Calculated properties

[rev-vdW-DF2] PtSnMoSe6 (#146), nanosheet, layer count 2 (remark: doubtful: the cells may differ in a second way, such as a distortion that only some of them made, so their differences needn't come from the stated change): EA = 5.30 eV
[r²SCAN] MgSe, (11-20)-oriented slab, ~8 Å thick, outermost Se replaced by Te: EA = 3.03 eV
[GGA-PBE] CdHgSTe (P3m1), (11-20) surface, 8.7 Å film: EA = 4.35 eV
[GGA-PBE] (11-20) MgPbSSe surface (#160), thickness t = 6.1 Å: EA = 3.76 eV
[r²SCAN] (100) SiC surface (#40), thickness t = 8.6 Å: EA = 5.11 eV; vs lab value: SiC (phase not stated): electron affinity = 4 eV
[GGA-PBEsol] TiO2(B), (100)-oriented surface, thickness t = 11.7 Å: EA = 4.76 eV; vs lab value: TiO2 (phase not stated): electron affinity = 3.9 eV
[GGA-PBE] (100) alpha-cristobalite SiO2 surface, thickness t = 5.0 Å: EA = 3.02 eV; vs lab value: SiO2 (phase not stated): electron affinity = 0.9 eV
[HSE06@PBE] WSTe, neutral point defect S_Te in a sheet, supercell size: 36 atoms (remark: doubtful): EA = 2.93 eV
[GGA-PBE] KSn2AsBr2 (P-6m2), (11-20) surface, 6.3 Å film: EA = 4.13 eV
[GGA-PBEsol] (110) zinc-blende GaP surface, thickness t = 9.6 Å: EA = 4.47 eV; vs lab value: electron affinity = 3.74 eV ((110) face, photoemission ionisation energy less the band gap)
[GGA-PBE] alpha-SnSe, nanosheet, layer count 3: EA = 3.62 eV; vs lab value: SnSe (orthorhombic (GeS-type, Pnma)): electron affinity = 4.03 eV ((100) face, photoemission plus optical absorption)
[revPBE+D3(BJ)] argutite (GeO2), (110)-oriented surface, thickness t = 15.7 Å: EA = 6.13 eV
[GGA-PBE] MgLiBi (F-43m), (110) surface, 4.6 Å film (remark: doubtful: the cells may differ in a second way, such as a distortion that only some of them made, so their differences needn't come from the stated change): EA = 3.12 eV
[PBE+D3(BJ)] MgSn5O6 (Pm), sheet, 1 layer (remark: doubtful): EA = 2.25 eV
[GGA-PBEsol] AlBNP (P3m1), (11-20) surface, 7.9 Å film: EA = 3.57 eV
[LDA] SnGe (P3m1), (11-20) surface, 8.6 Å film, hydrogen-capped: EA = 4.14 eV
[PBE0@PBE] (101) Ca4SiGe surface (#123), thickness t = 12.3 Å: EA = 1.59 eV
[r²SCAN] (100) monoclinic AlNbO4 surface, thickness t = 11.6 Å: EA = 4.25 eV
[GGA-PBEsol] (11-20) In2AlNP2 surface (#156), thickness t = 3.8 Å: EA = 3.79 eV
[LDA] CdSn3O4 (#38), nanosheet, thickness 1 layer (remark: doubtful): EA = 4.03 eV
[LDA] GeSb2Se4 (R3m), sheet, 1 layer (remark: doubtful): EA = 5.88 eV
[LDA] (10-10) Al5GaN6 surface (#157), thickness t = 14.1 Å: EA = 3.06 eV
[GGA-PBEsol] (010) HfZrO4 surface (#59), thickness t = 3.6 Å: EA = 2.52 eV
[r²SCAN] (11-20) norsethite BaMgC2O6 surface (#166), thickness t = 5.1 Å: EA = 2.11 eV
[PBEsol+D3(BJ)] CaCd2P2 (P-3m1), (11-20) surface, 8.6 Å film: EA = 3.65 eV
[GGA-PBE] (11-20) Al2PAs surface (#156), thickness t = 6.0 Å: EA = 4.46 eV
[HSE06@PBE] PbO (Pmn21), sheet, 4 layers: EA = 2.71 eV
[rev-vdW-DF2] ZrSn3S8 (#12), nanosheet, thickness 1 layer: EA = 6.10 eV
[HSE] (010) ScCu3In2O6 surface (#12), thickness t = 9.8 Å: EA = 3.12 eV
[GGA-PBEsol] (001) Ga2Al2SiO8 surface (#12), thickness t = 14.9 Å: EA = 4.87 eV
[PBE0@PBE] gamma-GaSe (R3m), sheet, 4 layers (remark: doubtful): EA = 3.53 eV; vs lab value: GaSe (phase not stated): electron affinity = 3.35 eV
[HSE06@PBE] InBPSb (P3m1), (11-20) surface, 7.9 Å film: EA = 3.66 eV